{"compound": "C₁₄H₁₁NO", "space_group": "P2₁", "method": "r2SCAN+rVV10", "volume per atom [Å3/atom]": 9.8}
{"compound": "La-Mg-Ga compound LaMg₂Ga₆", "space_group": "Immm", "method": "r2SCAN meta-GGA", "volume per atom [Å3/atom]": 20.5}
{"compound": "Fe-Ni-Au compound FeNi₆Au", "space_group": "P4/mmm", "method": "r2SCAN meta-GGA", "volume per atom [Å3/atom]": 11.6}
{"compound": "Cs3Sc3SnS8", "space_group": "R-3m", "method": "r2SCAN+rVV10", "volume per atom [Å3/atom]": 26.9}
{"compound": "lanthanum rhodium arsenide (LaRhAs)", "space_group": "P6̄m2", "method": "r2SCAN meta-GGA", "volume per atom [Å3/atom]": 22.1, "experiment": "LaRhAs (I41md): volume = 21.84 Å³/atom (diffraction)"}
{"compound": "thallium strontium plutonium sulfide (Tl₂SrPuS₄)", "space_group": "P2/m", "method": "r2SCAN+rVV10", "volume per atom [Å3/atom]": 27.4}
{"compound": "La3Pd8Zn", "space_group": "R3m", "method": "r2SCAN meta-GGA", "volume per atom [Å3/atom]": 19.4}
{"compound": "CsAg2AlF6", "space_group": "R-3", "method": "r2SCAN meta-GGA", "volume per atom [Å3/atom]": 16.3}
{"compound": "Ti₂CoNiPt₂Al₂", "space_group": "P4̄m2", "method": "r2SCAN meta-GGA", "volume per atom [Å3/atom]": 13.9}
{"compound": "Fe₂Co₂NiIrAl₂", "space_group": "P4̄m2", "method": "r2SCAN meta-GGA", "volume per atom [Å3/atom]": 12.2}
{"compound": "Sc-Rh-Sn compound ScRh₂Sn", "space_group": "I4/mmm", "method": "r2SCAN meta-GGA", "volume per atom [Å3/atom]": 16.4}
{"compound": "lithium thallium manganese iodide (LiTl₂MnI₆)", "space_group": "P1̄", "method": "r2SCAN+U+rVV10", "volume per atom [Å3/atom]": 35.4}
{"compound": "KSbSeS", "space_group": "P1̄", "method": "r2SCAN+rVV10", "volume per atom [Å3/atom]": 30.4}
{"compound": "Er2FeC4", "space_group": "Ibam", "method": "r2SCAN meta-GGA", "volume per atom [Å3/atom]": 12.4}
{"compound": "Zr2Pd2Cu2GaAl", "space_group": "P-4m2", "method": "r2SCAN meta-GGA", "volume per atom [Å3/atom]": 15.8}
{"compound": "rubidium yttrium indium oxide (Rb₃Y₂InO₆)", "space_group": "C2/m", "method": "r2SCAN meta-GGA", "volume per atom [Å3/atom]": 16.6}
{"compound": "cesium manganese zirconium chloride (Cs₃MnZr₇Cl₂₀)", "space_group": "R3̄c", "method": "r2SCAN+rVV10", "volume per atom [Å3/atom]": 26.7}
{"compound": "magnesium niobium vanadium oxide (MgNbVO₆)", "space_group": "P4₂nm", "method": "r2SCAN meta-GGA", "volume per atom [Å3/atom]": 10.7}
{"compound": "potassium ruthenium oxide (K₃RuO₃)", "space_group": "Cmcm", "method": "r2SCAN meta-GGA", "volume per atom [Å3/atom]": 19.7}
{"compound": "lithium silver chloride (LiAg₂Cl₄)", "space_group": "Imma", "method": "r2SCAN meta-GGA", "volume per atom [Å3/atom]": 22.5}
{"compound": "terbium boride (TbB₆)", "space_group": "Pm3̄m", "method": "r2SCAN meta-GGA", "volume per atom [Å3/atom]": 9.8}
{"compound": "Y-Zr compound Y₅Zr₄", "space_group": "I4/mmm", "method": "r2SCAN meta-GGA", "volume per atom [Å3/atom]": 28.3}
{"compound": "yttrium scandium osmium oxide (YScOsO₆)", "space_group": "P3̄1c", "method": "r2SCAN meta-GGA", "volume per atom [Å3/atom]": 12.7}
{"compound": "C₁₈H₁₄Cl₂N₂O₂", "space_group": "P1̄", "method": "r2SCAN+rVV10", "volume per atom [Å3/atom]": 10.2}
{"compound": "strontium copper iron oxide (Sr₁₀CuFe₄O₂₀)", "space_group": "I4/m", "method": "r2SCAN+U", "volume per atom [Å3/atom]": 13.1}
{"compound": "zirconium copper germanide (ZrCu₄Ge₂)", "space_group": "P4₂/mnm", "method": "r2SCAN meta-GGA", "volume per atom [Å3/atom]": 14.2}
{"compound": "Sc-Cu-In compound Sc₆Cu₅In", "space_group": "Cmmm", "method": "r2SCAN meta-GGA", "volume per atom [Å3/atom]": 17.9}
{"compound": "Na2BrCl", "space_group": "R-3m", "method": "r2SCAN meta-GGA", "volume per atom [Å3/atom]": 24.1}
{"compound": "C₁₇H₁₆BrNO", "space_group": "P2₁", "method": "r2SCAN+rVV10", "volume per atom [Å3/atom]": 9.5}
{"compound": "cesium mercury fluoride (CsHg₂F₅)", "space_group": "Immm", "method": "r2SCAN meta-GGA", "volume per atom [Å3/atom]": 16.9}
{"compound": "yttrium scandium copper silicide (YSc₂Cu₄Si₄)", "space_group": "Immm", "method": "r2SCAN meta-GGA", "volume per atom [Å3/atom]": 15.5}
{"compound": "Mg-Au-Ga compound Mg₈AuGa₂", "space_group": "Immm", "method": "r2SCAN meta-GGA", "volume per atom [Å3/atom]": 19.8}